| Formula | Symmetry | System | Method | Result | measured |
|---|---|---|---|---|---|
| Bi₂Zr₃P₂ | R3̄m | - | r2SCAN+D4 | modulus of rigidity (G) 18 GPa; Young's modulus (Y) 49 GPa | - |
| ferroelectric orthorhombic HfO₂ | - | - | HSE06 | calculated minimum direct energy gap 6.34 eV; crystallographic density D_x 10.47 g/cc; energy above the convex hull of competing phases 24 meV atom⁻¹ | HfO2 (phase not stated): smallest direct gap 5.9 eV; HfO2 (tetragonal, P42/nmc): density 10.01 g/cm³ (high-temperature phase) |
| TiLa₃Sb₅ | P6₃/mcm | elements: metals | r2SCAN+rVV10 | energy cost of the most favourable interchange of two atoms of different species 3.37 eV | - |
| BiAsO3 | P21/c | - | r²SCAN | crystallographic density D_x 6.50 g/cc; cohesive energy E_c 4.05 eV per atom | - |
| Nb₁₆CsC₈P₄Se₈ | P6̄m2 | - | r²SCAN | average volume per atom 19 Å³ per atom | - |
| alpha-SnS | - | Hᵢ | r2SCAN+rVV10, against HSE06's band edges | donor energy level below the bottom of the conduction band 0.47 eV; acceptor ionization energy 0.67 eV; depth of the defect's deepest level from the nearer band edge 0.47 eV; formation energy of H_i⁺ at the VBM 0.96 eV | - |
| MoS₂ | C2/m | - | r2SCAN+D4 | calculated E_g 0.0 eV | - |
| AlNdO₃ | R3̄c | - | r²SCAN | average volume per atom 11 Å³ per atom | volume 10.69 Å³/atom (diffraction) |
| Pd₄SrNaSi₄ | Cmmm | - | r²SCAN | average volume per atom 18 Å³ per atom | - |
| Cd2V2O7 | Fd-3m | - | r2SCAN+U | formation energy -2.0 eV per atom | - |
| LiSbB₂O₆ | R3̄ | ion: Cu, by: interstitial, directions: 1 | HSE06 (on a learned potential's structures, which DFT didn't relax again where its forces were small, with any size correction from that potential's own relaxations, and in HSE06's lattice) | E_m (Cu_i, lowest-barrier path, HSE06) 0.54 eV | - |
| Mn₄Co₂O₁₁ | P1̄ | - | r2SCAN+U | average volume per atom 9 Å³ per atom | - |
| Zr₃O | R32 | - | r²SCAN | net magnetic moment μ 0.0 μB/atom | - |
| Hg₄SeS₃ | Pmn2₁ | - | r2SCAN+rVV10 | modulus of rigidity (G) 13 GPa; Young's modulus (Y) 35 GPa | - |
| B₂₃C₁₈N₂₃ | Cm | - | r²SCAN | crystallographic density D_x 2.19 g/cc; energy above the convex hull of competing phases 36 meV atom⁻¹; cohesive energy E_c 7.03 eV per atom | - |
| MgPbTeO₆ | P321 | - | r²SCAN | modulus of rigidity (G) 61 GPa; Young's modulus (Y) 158 GPa | - |
| Hf₂Sc₂C₃Cl₂ | P3̄m1 | - | r²SCAN | average volume per atom 16 Å³ per atom | - |
| Ni26RuPt50Zn | P3 | - | r²SCAN | average volume per atom 14 Å³ per atom | - |
| Zr₁₂Au₄C₉Bi₆ (0001) | P31m | - | r²SCAN | surface energy σ 0.1 J m-2 | - |
| BaPd7ClF15 | R3 | - | r²SCAN | crystallographic density D_x 5.96 g/cc; energy above the convex hull of competing phases 54 meV atom⁻¹; cohesive energy E_c 3.55 eV per atom | - |
| Mg₅Ba₅Li₄K₆H₃₀ | I4̄ | - | r²SCAN | net magnetic moment μ 0.0 μB/atom | - |
| GaAlGeO5 | P21/c | - | r²SCAN | formation energy -2.3 eV per atom | - |
| TaVO4 | I41md | (100) surface | r2SCAN+rVV10 | surface energy σ 1.2 J m-2 | - |
| AuNi₄Ho (111) | F4̄3m | - | RPBE | N adsorption energy (RPBE) -0.73 eV | - |
| Ti₃O₃N₂ | Amm2 | - | HSE06 | calculated minimum direct energy gap 2.90 eV; crystallographic density D_x 4.06 g/cc; energy above the convex hull of competing phases 3 meV atom⁻¹ | - |
| GaSbSiSe₂ | P6₃mc | - | HSE06 | calculated E_g 1.4 eV | - |
| TiMn₄N₅ | I4/mmm | - | r²SCAN | calculated E_g 0.0 eV | - |
| Th4Ge3Bi | Pm-3m | - | r2SCAN+rVV10 | crystallographic density D_x 9.51 g/cc; cohesive energy E_c 5.85 eV per atom; electronic density of states at the Fermi level N(E_F) 0.36 per eV per atom | - |
| ZrTe2O8 | C2/m | - | r²SCAN | modulus of rigidity (G) 75 GPa; Young's modulus (Y) 187 GPa | - |
| Ni₄PbCa₉Li₂Si₈O₃₂ | P1 | - | r²SCAN | formation energy -2.8 eV per atom | - |
| V₂C (011̄3) | P3̄m1 | - | r²SCAN | workfunction 4.0 eV | - |
| Zr2Fe2GeSi | Pmma | (010) surface | r²SCAN | surface energy σ 1.9 J m-2 | - |